Simulation summary

compound & symmetry & system & expt. & functional & remark & result \\
\hline
titanium niobium carbide (TiNbC2) & No. 123 & - & - & r²SCAN & - & net moment 0.00 μB/atom \\
CeMn2SiN & No. 63 & - & - & r²SCAN & - & density 6.42 g/cm³; cohesive energy 4.86 eV/atom; states at Fermi level 0.58 per eV per atom \\
Hg3IBr5 & No. 36 & - & - & HSE06 & - & calculated least direct gap 3.08 eV \\
potassium sodium iron oxide (K2NaFeO2) & No. 129 & - & - & r²SCAN & - & density 2.63 g/cm³; energy above competing phases 60 meV/atom; cohesive energy 3.43 eV/atom \\
Li3Cu3Mn2O10 & C2/m & - & - & r2SCAN+U & - & energy of formation -1.50 eV/atom \\
potassium cobalt nitride (KCoN) & No. 194 & - & - & r²SCAN & - & volume 26.0 Å³/atom \\
lutetium gallium oxide (Lu3GaO6) & No. 36 & gap: HSE06, wavelength: 589, thickness: 500 & - & r²SCAN & - & calculated Kane energy of the transition across the least direct gap 0.52 eV \\
gadolinium cobalt boride (GdCo3B2) & No. 191 & - & - & r²SCAN & - & bulk modulus 209 GPa \\
intermetallic EuPt5 & No. 191 & - & - & r²SCAN & - & largest atomic moment 6.63 μB; magnetisation 0.00 T; size of the spin polarisation at Fermi level 0.0 %; lead of parallel spins over the best other order -3 meV per magnetic atom \\
RbRu2O5F & I41md & - & - & a study of an altermagnet's splitting in HSE06 (with r2SCAN's k-mesh correction) & from a coarse k-mesh & mean altermagnetic splitting in HSE06 0.061 eV \\
Lu2I2Br & No. 12 & - & - & r2SCAN+D4 & - & density 6.96 g/cm³; energy above competing phases 69 meV/atom \\
intermetallic Y3ZrRh4 & No. 123 & - & - & r²SCAN & - & bulk modulus 127 GPa \\
calcium nitride (Ca6N) & No. 148 & - & - & r2SCAN+rVV10 & - & energy of formation -0.36 eV/atom \\
potassium magnesium nickel fluoride (KMgNiF7) & No. 12 & - & - & r²SCAN & - & density 3.25 g/cm³ \\
cesium rubidium thallium bromide (Cs2RbTlBr6) & No. 225 & - & - & r2SCAN+rVV10 & - & volume 40.8 Å³/atom \\
rubidium manganese chloride (RbMnCl4) & No. 148 & - & - & r2SCAN+U & - & net moment 0.67 μB/atom \\
barium copper antimonide (BaCu2Sb2) & No. 139 & - & - & r²SCAN & - & volume 24.2 Å³/atom \\
palladium gold antimonide (PdAuSb4) & No. 14 & - & - & r²SCAN & - & shear modulus 37 GPa; Young's modulus 98 GPa \\
BeV2N4 & I-42d & - & - & r²SCAN & - & density 3.82 g/cm³; energy above competing phases 237 meV/atom; cohesive energy 5.44 eV/atom \\
beryllium iron fluoride (BeFeF5) & No. 15 & - & - & r2SCAN+U & - & energy of formation -3.00 eV/atom \\
intermetallic MgZrFeSn & No. 216 & - & - & r²SCAN & - & density 6.86 g/cm³; energy above competing phases 325 meV/atom; cohesive energy 3.85 eV/atom; states at Fermi level 0.21 per eV per atom \\
beta-Fe2O(PO4) & No. 141 & - & Fe2O(PO4) (Pnma): ordered moment 4.22 μB (for Fe, the larger of two iron sites, at 12.1 K) & HSE06 & - & largest atomic moment 3.84 μB; magnetisation 0.00 T; lead of parallel spins over the best other order -47 meV per magnetic atom \\
Ta2Nb3Si3B & P63/mcm & - & - & PBE & - & energy of formation -0.68 eV/atom \\
NiC2N4H2 & No. 58 & - & - & r2SCAN+rVV10 & - & largest atomic moment 1.60 μB; magnetisation 0.26 T; lead of parallel spins over the best other order 3 meV per magnetic atom \\